At the r2SCAN+rVV10 level, Sc2Ti2MoAl3 (#119) (remark: doubtful: it includes the strain energy of another functional's geometry) shows a formation enthalpy of -0.4 eV atom⁻¹. According to r2SCAN-L, Mn5Ni (#38) (remark: doubtful: it includes the strain energy of another functional's geometry) has a formation enthalpy of 0.1 eV atom⁻¹. According to r²SCAN, Cd7HgS6Se2 (#156) has a formation enthalpy of -0.7 eV atom⁻¹. At the RPA@r2SCAN level, WAlS4 (#65) shows a formation enthalpy of -0.7 eV atom⁻¹. At the vdW-DF-C09 level, Y2Bi4O9 (#12) (remark: doubtful: it includes the strain energy of another functional's geometry) shows a formation enthalpy of -2.2 eV atom⁻¹. At the HSE06+D3(BJ) level, C2H4N4 (Cc) (remark: doubtful: it includes the strain energy of another functional's geometry) shows a formation enthalpy of 0.0 eV atom⁻¹. At the r²SCAN level, SrHfPb2O6 (#216) shows a formation enthalpy of -2.3 eV atom⁻¹. At the GGA-PBEsol level, GaB4NP4 (#160) shows a formation enthalpy of -0.1 eV atom⁻¹. According to PET-OMat-S (machine-learned potential), Sn2Zn5Se2Te5 (R3m) has a formation enthalpy of -0.4 eV atom⁻¹. Experiment gives AuCu3 (Pm-3m) a formation enthalpy of -28.45 kJ/mol, or -0.07372 eV/atom (quoted from Orr). At the WC level, L12 AuCu3 (#221) shows a formation enthalpy of 0.0 eV atom⁻¹. At the r²SCAN level, LaErAg2Si2 (P-3m1) shows a formation enthalpy of -0.6 eV atom⁻¹. According to r²SCAN, Pb2Zn5S5Se2 (R3m) has a formation enthalpy of -0.7 eV atom⁻¹. At the GGA-PBEsol level, CaZnTi4O8 (#38) shows a formation enthalpy of -2.8 eV atom⁻¹. According to GGA-PBEsol, Mg2CoAl (#194) has a formation enthalpy of -0.1 eV atom⁻¹. At the AM05 level, Mg3Zr4Al (#123) shows a formation enthalpy of 0.0 eV atom⁻¹. At the RPA@PBEsol level, Mo3Al (Fm-3m) (remark: doubtful: it includes the strain energy of another functional's geometry) shows a formation enthalpy of 0.0 eV atom⁻¹. According to r²SCAN, Nb3Ir3Ge2Si (#189) has a formation enthalpy of -0.6 eV atom⁻¹. At the MACE-MPA-0 (machine-learned potential) level, Gd3TiO (#115) shows a formation enthalpy of -1.1 eV atom⁻¹. At the BEEF-vdW level, Zr2TaNbGe2 (#71) (remark: doubtful: it includes the strain energy of another functional's geometry) shows a formation enthalpy of -0.6 eV atom⁻¹. According to PET-OMat-S (machine-learned potential), MnCoPd2Ni2 (#10) has a formation enthalpy of 0.0 eV atom⁻¹. According to rev-vdW-DF2, WTiMo2Te8 (Imm2) has a formation enthalpy of -0.3 eV atom⁻¹. At the GGA-PBEsol level, TmZnAl (#194) shows a formation enthalpy of -0.4 eV atom⁻¹. At the RPA@r2SCAN level, V6CoPd (#200) shows a formation enthalpy of -0.2 eV atom⁻¹. At the LDA level, Na2NbVS4 (#187) shows a formation enthalpy of -1.5 eV atom⁻¹.